Computed values

compound & symmetry & system & functional & remark & result & experiment \\
\hline
Cd5S4Te & I-4m2 & - & TM & - & calculated smallest direct gap 0.653 eV & CdS0.8Te0.2 (alloy, wurtzite, P63mc): optical gap = 2.0 eV (film, direct allowed transition, optical transmission) \\
Hf2S4Se2Ta & P-3m1 & - & rVV10 & - & bulk modulus 40 GPa & - \\
NbSb4V(010) & Cm & slab thickness = 7.2 Å & HSE06 & - & calculated band gap 0.00 eV & - \\
B27 CuY & - & neutral Cu_{i}, 32-atom supercell, Cu-rich conditions & optB88-vdW & doubtful: it includes the strain energy of another functional's geometry & formation energy 0.93 eV & - \\
Co4Ir2TaTi & Pmm2 & neutral V_{Co} (site 2 of 4), 32-atom cell, μi = μi(pure element) & PET-OMat-S (machine-learned potential) & - & formation energy 1.96 eV & - \\
Ge3SSeSnTe2 & P1 & - & SevenNet-l3i5 (machine-learned potential) & - & formation energy -0.20 eV/atom & - \\
LiNbO6Sc2 & R3 & Mo_{Nb}, site fraction 1/4 & BEEF-vdW & - & net spin moment of the cell 0.998 μB & - \\
BNi6Sn2 & Fm-3m & neutral B_{Ni}, 36-atom simulation cell & HSE06 & - & density of states within about 0.4 eV of the Fermi level 0.377 states/eV per atom & - \\
Cd2MgS5Zn2(100) & Imm2 & slab thickness = 7.9 Å & HSE06 & - & calculated band gap 3.03 eV & - \\
LaSn & - & film with its surfaces parallel to the (001) planes, approximately 13 Å thick, with Eu on the outermost La sites & HSEsol & - & calculated band gap 0.00 eV & - \\
reidite (ZrSiO4) & I41/a & - & MACE-MPA-0 (machine-learned potential) & - & bulk modulus 217 GPa & ZrSiO4 (zircon, I41/amd): bulk modulus = 225 GPa \\
LaCu2Sb2Se2O4 & Fmmm & - & r2SCAN & doubtful: the average over energy may be far from the value at the Fermi level itself, and can even change the other way & density of states within about 0.4 eV of the Fermi level 0.251 states/eV per atom & - \\
In3SbTe2 (IST) & P-3m1 & P_{Te}, site fraction 1/8 & HSE06 & - & substitution energy 0.92 eV & - \\
AlF6NaTl2 & Fm-3m & Zn_{Tl}, site fraction 1/8 & HSE06 & - & lattice constant a 8.411 Å; change in volume per atom -0.194 % & - \\
AgAuMg3RhY3 & P-6 & - & PBEsol+DMFT & - & largest lasting moment of a d shell in the paramagnet 0.000 μB; largest instantaneous moment of a d shell 1.138 μB; mass enhancement of the quasiparticles 1.006 & - \\
Al7As6N & R3 & neutral V_{Al} (site 3 of 3), 42-atom simulation cell & HSE06 & - & largest spin moment on one atom 0.325 μB & - \\
GaIn3SSe3 & R3m & - & HSE06+D3(BJ) & - & calculated widest gap near the Fermi level 1.289 eV; calculated gap between filled and empty levels 1.289 eV & - \\
Ba6ZnIn3Ge4 & C2 & - & PET-MAD-S 1.6 (machine-learned potential) & - & transverse speed of sound in a polycrystal 1.942 km/s; elastic Debye temperature 199.2 K & - \\
Al3GaP2Sb2(010) & Cm & slab thickness = 8.2 Å & HSE06 & - & calculated smallest direct gap 1.878 eV & - \\
CrMo4V4(110) & I4/mmm & slab thickness = 12.8 Å & HSE06 & - & work function 4.69 eV & - \\
BaO8Sn2Sr3 & Amm2 & - & PBEsol & doubtful & hole mass (harmonic mean over directions) 1.387 m_e & - \\
CoCuScSn & F-43m & - & r2SCAN & - & density of states within about 0.4 eV of the Fermi level 0.704 states/eV per atom & - \\
Ba2TaAs3 & Cmcm & neutral Ba vacancy, 24-atom cell, from the pure elements & HSE06 & doubtful: it includes the strain energy of another functional's geometry & formation energy 2.34 eV & - \\
Ge3Mg8Si & Pm-3m & - & WC & - & formation energy -0.26 eV/atom & - \\
AgCsS3Te & P21/c & Cd_{Ag}, site fraction 1/4 & r2SCAN & - & lattice constant a 7.843 Å; lattice constant b 11.05 Å; lattice constant c 8.793 Å; mean distance from the doped site to its 4 nearest neighbours 2.559 Å; change in volume per atom 0.311 % & - \\
BiSb3Te6(100) & Imm2 & slab thickness = 4.3 Å & r²SCAN+SOC & - & work function 4.18 eV & - \\
Al3Ca2Rh & P63/mmc & - & r2SCAN & - & lattice constant a 5.573 Å; lattice constant c 8.786 Å; density 3.711 g/cm³; mean distance to the nearest neighbour 2.835 Å; shortest distance between two atoms 2.669 Å & - \\
fergusonite gadolinium niobate & - & Ru_{Nb}, site fraction 1/4 & HISS & doubtful: a missing or small moment may come from starting with too little spin, or none & calculated widest gap near the Fermi level 2.846 eV; calculated gap between filled and empty levels 2.846 eV; net spin moment of the cell 29 μB & undoped GdNbO4 (monoclinic fergusonite, C2/c): band gap = 4.93 eV (powder, UV-vis diffuse reflectance) \\
L12 Pd3Yb & - & - & HSE06 & - & density of states within about 0.4 eV of the Fermi level 1.626 states/eV per atom & - \\
Co3FeNi3 & I4mm & - & PBEsol & - & net magnetic moment 1.31 μB/atom & - \\
Ge2SeSn2Te3 & R3m & neutral V_{Se}, 32-atom cell, μi = μi(pure element) & MACE-MPA-0 (machine-learned potential) & - & formation energy 1.63 eV & - \\
C16 Al2Cu & - & Mn_{Cu}, dopant: Mn, 25% & PBEsol+DMFT & - & largest lasting moment of a d shell in the paramagnet 1.690 μB; largest instantaneous moment of a d shell 2.433 μB & - \\